According to hybrid DFT (HSE06), HfRh (space group P4/mmm) (remark: doubtful: it includes the strain energy of another functional's geometry) has a formation energy per atom of -1.0 eV/atom. Measurements on HfRh (Pm-3m) find a formation enthalpy of -0.996 eV per atom (give or take 0.023).
According to HSE06+D3(BJ), W3TaS2Se4Te2 (space group P3m1) (remark: doubtful: it includes the strain energy of another functional's geometry) has a formation energy per atom of -0.6 eV/atom.